## beta-Si₃N₄, initial symmetry P63/m
HSE03 results
calculated lowest direct bandgap: 5.725 eV
observed: Si3N4 (cubic spinel, Fd-3m): band gap 4.8 eV (powder, soft X-ray absorption and emission spectroscopy)

## tetragonal TiAl₂SrO₆ (P4/mmm), at the lattice parameters of SrAl₂ZrO₆
PBE results
calculated lowest direct bandgap: 0.800 eV